With PET-OMat-S (machine-learned potential), we obtain for Sr2K2AsP in P-4m2, No. 115 a volume of 35.5 Å³/atom. Calculations on CrCdF6 in R-3, No. 148 with r²SCAN+rVV10 yield a volume of 12.7 Å³/atom. Experiment gives it a volume of 13.42 Å³/atom (diffraction). Calculations on WSTe in P-6m2 with HSE06+D3(BJ) yield a volume of 19.7 Å³/atom. With GGA-PBEsol, we obtain for Ga2AgCuSe2Te2 in P1, No. 1 a volume of 25.4 Å³/atom.